First-principles data

Crystal; Space group; Case; Theory; Remark; Calculated energy band gap [eV]; measured
SbS2; C2/m, no. 12; 2D sheet, 2-layer; HSE06+D3; -; 1.9; -
Ni6TiGe4; P-6m2, no. 187; -; hybrid DFT (HSE06); -; 0.0; -
AgSbSe; Pnma, no. 62; (010) surface plane, 10.7 Å thick film; hybrid DFT (HSE06); -; 0.0; -
1T-TaTe2; P-3m1, no. 164; 2D sheet, 1-layer slab; r2SCAN+D3(BJ); -; 0.0; bulk TaTe2 (C2/m): band gap 0 eV (metallic, no gap)
In2Ga2As3Sb; Cm, no. 8; (010) surface plane, 8.4 Å thick film; HSEsol; -; 1.5; -
RhPt8Al2; C2/m, no. 12; (001) surface plane, 11.8 Å thick film; hybrid DFT (HSE06); -; 0.0; -
BaMg2Au; Cmcm, no. 63; (001) surface plane, 16.8 Å thick film; DFT (PBEsol); -; 0.0; -
Sc4PtCu2Ga; R-3m, no. 166; -; r2SCAN+SOC; -; 0.0; -
Pd3NiSe8; C2/m, no. 12; -; rVV10; -; 0.0; -
TaIrGe; F-43m, no. 216; (110) surface plane, 8.4 Å thick film; hybrid DFT (HSE06); -; 0.2; bulk TaIrGe (cubic half-Heusler (LiAlSi-type), F-43m): band gap 1.64 eV (ceramic, 300 K, UV-vis diffuse reflectance)
YNpH4; P4/mmm, no. 123; -; hybrid DFT (HSE06); -; 0.0; -
Mg6Ga5Al; Immm, no. 71; (001) surface plane, 12.8 Å thick film; SCAN+rVV10; -; 0.0; -
BaCuAs; I41md, no. 109; (100) surface plane, 8.8 Å thick film; optPBE-vdW; -; 0.0; -
MgNi2Ga; P4/mmm, no. 123; (110) surface plane, 4.1 Å thick film; hybrid DFT (HSE06); -; 0.0; -
Sr2LaRh; R3m, no. 160; (11-20) surface plane, 4.1 Å thick film; HSE03; -; 0.0; -
Ba2SrCa; P4mm, no. 99; -; WC; -; 0.0; -
HfZr3Nb; P-1, no. 2; (010) surface plane, 21.0 Å thick film; v2-sregTM; -; 0.0; -
delta-Al3Ni2; -; (11-20) surface plane, 8.0 Å thick film; hybrid DFT (HSE06); -; 0.0; -
NbW2AlN4; P3m1, no. 156; (11-20) surface plane, 7.5 Å thick film; DFT (PBEsol); -; 0.0; -
ZrTi5Ga2C2; Amm2, no. 38; -; DFT (r2SCAN); -; 0.0; -
Pt3Ag2; I4/mmm, no. 139; (110) surface plane, 5.9 Å thick film; DFT (r2SCAN); -; 0.0; -
LaYAl2; I4/mmm, no. 139; -; HSEsol; -; 0.0; -
CoAsS; Pca21; (010) surface, 11.0 Å film; DFT (PBEsol); doubtful: the gap is so narrow that the bands may be crossed or inverted; 0.1; bulk CoAsS (cobaltite, Pca21): band gap 0.6 eV (298 K)
SrMgAlSi3; P3m1, no. 156; -; hybrid DFT (HSE06); -; 0.0; -